First-principles data

monoclinic In4Al4As7Sb in #6, +1% biaxial strain in the (001) plane by MACE-MPA-0 (machine-learned potential) => energy difference ΔE with respect to the unstrained lattice 1.061 meV atom⁻¹, average in-plane stress (tensile positive) 0.625 GPa
monoclinic CdMnSeTe in #8, +1.5% uniaxial strain along [100] by r2SCAN => largest local spin magnetic moment μ_spin 4.173 Bohr magnetons
orthorhombic NbCr2Ru3B3 in #51 by PBE => average volume per atom 11.1 Å^3/atom
rhombohedral Hf2BO in #166 by PBEsol => formation energy per atom -1.63 eV/atom
W3MoSe2Te6 in Pm by r²SCAN+D3(BJ) => average volume per atom 24.5 Å^3/atom
rhombohedral In2Al2O3S3 in #146, at 15 GPa by r2SCAN => calculated band gap 0.00 eV
alpha′-Ag3In, -0.8% biaxial strain in the (111) plane by PBE => ⟨v_F⟩ 11.79 10⁵ m/s, average in-plane stress (tensile positive) -0.490 GPa
trigonal Ga3PAsSb in #156 by PBE (remark: doubtful) => D(E) averaged from about 0.2 eV below to about 0.2 eV above E_F 0.034 states/eV per atom
monoclinic W3Re in #10 by r2SCAN => calculated band gap 0.00 eV; vs measured: W3Re (A15, Pm-3n): band gap 0 eV (a metal, no gap)
VW3 in Cmmm, +0.8% biaxial strain in the (010) plane by PBEsol => lowest zone-center optical phonon frequency (negative if imaginary) 94.41 1/cm
tetragonal InGaY2N4 in #111, +1.5% biaxial strain in the (100) plane by PBE => average volume per atom 16.2 Å^3/atom
orthorhombic Ga3Al3NAs5 in #25, -1.6% biaxial strain in the (001) plane by HSE06@PBE => calculated band gap 1.10 eV
hexagonal LiBaBi in #189, +2% uniaxial strain along [0001], other dimensions held by PBE => lowest zone-center optical phonon frequency (negative if imaginary) 39.51 1/cm
tetragonal YTaCu2Si4 in #99, +2.4% biaxial strain in the (110) plane by PBEsol => calculated band gap 0.00 eV
Co2AuBi in P21, at 4 GPa by PBE => average volume per atom 16.5 Å^3/atom
tetragonal ordered Zr0.5Ti0.5Se2 in #115, at 0.5 GPa by PBEsol => average volume per atom 21.8 Å^3/atom; vs measured: Zr0.5Ti0.5Se2 (P2/m) at ambient pressure: volume 23.13 Å³/atom (diffraction)